As measured, ZnSiAs2 (I-42d) has a band gap of 1.7 eV.
Task: estimate the HSEsol result for chalcopyrite ZnSiAs₂.
Answer: computed band gap 1.66 eV

Task: estimate the r2SCAN+rVV10 result for SrYCuTe₃ (No. 63).
Answer: formation energy -1.42 eV/atom

Task: estimate the r2SCAN+rVV10 result for ordered GaAs₀.₂₅P₀.₇₅ (1 0 0) (No. 38).
Answer: surface energy 0.99 J/m2

Task: estimate the DFT-r2SCAN result for TbTi2Ga4 (I4/mmm).
Answer: formation energy -0.61 eV/atom

Q: What does DFT-r2SCAN give for Ba8Sb10O27 (R3)?
A: The density is 6.38 g/cm³, the energy above competing phases is 120 meV/atom and the cohesive energy is 4.71 eV/atom.

Q: What does Meep, on r2SCAN with the gap of HSE06 give for Sr3Fe2O5 (Immm)?
A: The wire-grid extinction ratio at 248 nm is 27.5 dB and the wire-grid transmittance at 248 nm is 47 %.

Task: estimate the DFT-HSE06 result for Y3SbO7 (Cmcm).
Answer: computed least direct gap 5.13 eV

Task: estimate the DFT-r2SCAN result for Sr₂Ga₂O₅ (1 0 1) (No. 61).
Answer: surface energy 1.17 J/m2